Ruddlesden–Popper Ca3Mn2O7 (Cmc2_1, no. 36), uniaxially strained by -1.5% along [001] by r²SCAN → largest single-site spin moment (m_max) 2.752 Bohr magnetons, total energy per atom referenced to zero strain 1.527 meV/atom, uniaxial stress (tension positive) -2.856 GPa
siderite (iron carbonate) by r²SCAN (remark: not the ground state) → largest single-site spin moment (m_max) 3.658 Bohr magnetons [observed: ordered moment = 5 μB (calcite type, for Fe, neutron diffraction)]
FePt6Zn5B3 (Cmcm) by GGA-PBE → largest single-site spin moment (m_max) 2.950 Bohr magnetons
palmierite-type barium orthovanadate by r²SCAN → largest single-site spin moment (m_max) 0.000 Bohr magnetons
WCrO4 (P-42_1m, no. 113), under biaxial strain of +1.5% in the (110) plane by r²SCAN → largest single-site spin moment (m_max) 2.278 Bohr magnetons
LiNi6Al6 (P6/mmm, no. 191) by GGA-PBE → largest single-site spin moment (m_max) 0.000 Bohr magnetons
TiVO4 (Pc, no. 7), uniaxially strained by +0.5% along [001] by LDA+U → largest single-site spin moment (m_max) 1.011 Bohr magnetons
MnNi2Ge (Fm-3m, no. 225), keeping the MnNi2Sb lattice by r²SCAN → largest single-site spin moment (m_max) 3.933 Bohr magnetons
Ge2MoCrSe6, two-dimensional (2D) nanosheet by GGA-PBE (remark: not the ground state) → largest single-site spin moment (m_max) 3.053 Bohr magnetons
Na2CuF4 (P2_1/c, no. 14) by GGA-PBE → largest single-site spin moment (m_max) 0.714 Bohr magnetons
Cu2CoSnSe4 (C2), +2% biaxial strain in the (001) plane by GGA-PBE → largest single-site spin moment (m_max) 2.069 Bohr magnetons, total energy per atom referenced to zero strain 5.655 meV/atom, avg. in-plane stress (+ = tension) 1.974 GPa
Sr3MnO5 (I4/mcm, no. 140) by r²SCAN → largest single-site spin moment (m_max) 2.640 Bohr magnetons
CsVSe2O6 (Cc, no. 9) by PBE+U → largest single-site spin moment (m_max) 1.890 Bohr magnetons
Ir2CoAl3 (C2/m, no. 12), uniaxially strained by +2.4% along [010] by GGA-PBEsol → largest single-site spin moment (m_max) 0.181 Bohr magnetons, total energy per atom referenced to zero strain 6.461 meV/atom, uniaxial stress (tension positive) 6.799 GPa
Cd2MnB2O6 (P-1, no. 2) by r²SCAN → largest single-site spin moment (m_max) 4.570 Bohr magnetons
Mn2Rh7Cu19 (P4/mmm, no. 123) by GGA-PBE → largest single-site spin moment (m_max) 3.690 Bohr magnetons
FeCo2C (Pnma, no. 62) by GGA-PBE → largest single-site spin moment (m_max) 2.120 Bohr magnetons
Mn2AsPS6, two-dimensional (2D) nanosheet, biaxial in-plane strain ε = +1.5% by r²SCAN → largest single-site spin moment (m_max) 4.047 Bohr magnetons, total energy per atom referenced to zero strain 3.996 meV/atom, average in-plane stress (tensile positive) 1.264 N/m
cesium manganese iodide (P6_3/mmc, no. 194), (0001) biaxial strain, ε_∥ = +3%, ε_⊥ = 0 by r²SCAN → largest single-site spin moment (m_max) 4.470 Bohr magnetons, total energy per atom referenced to zero strain 6.094 meV/atom, avg. in-plane stress (+ = tension) 0.729 GPa [observed: unstrained CsMnI3 (P63/mmc): ordered moment = 3.7 μB (powder, for Mn, neutron diffraction)]
BaCaRu2O6 (Imm2, no. 44) by HSEsol → largest single-site spin moment (m_max) 1.133 Bohr magnetons
Mn4InO8 (P6_3mc, no. 186) by r²SCAN → largest single-site spin moment (m_max) 4.390 Bohr magnetons
Gd3Ru2Ga (Fd-3m, no. 227) by PBE+U → largest single-site spin moment (m_max) 7.000 Bohr magnetons
Na2NiVO4 (Imma, no. 74) by r²SCAN → largest single-site spin moment (m_max) 1.630 Bohr magnetons
vanadium ditelluride, two-dimensional (2D) nanosheet, keeping the MoTe2 lattice by LDA → largest single-site spin moment (m_max) 0.722 Bohr magnetons
SrMn3Ni4O12 (Im-3, no. 204) by PBE+U → largest single-site spin moment (m_max) 3.900 Bohr magnetons
ordered Ba0.5Sr0.5Ni3 (P3m1, no. 156) by GGA-PBE → largest single-site spin moment (m_max) 0.420 Bohr magnetons
CsLiCoF4 (P4/mmm, no. 123), at p = 4.5 GPa by r²SCAN → largest single-site spin moment (m_max) 2.494 Bohr magnetons
MnCoTi2O6 (R3, no. 146) by RPBE (remark: not the ground state) → largest single-site spin moment (m_max) 2.043 Bohr magnetons
Ag2CrTa6O18 (C2/m, no. 12) by r²SCAN → largest single-site spin moment (m_max) 1.990 Bohr magnetons
Ce2ZnZrO6 (Fm-3m, no. 225) by LDA+U → largest single-site spin moment (m_max) 0.973 Bohr magnetons
NdYLu2O6 (R32, no. 155) by GGA-PBEsol → largest single-site spin moment (m_max) 2.824 Bohr magnetons
bismuth ferrite (R3m, no. 160) by LDA+U → largest single-site spin moment (m_max) 4.134 Bohr magnetons [observed: BiFeO3 (perovskite, R3c): ordered moment = 3.7 μB (for Fe, neutron diffraction)]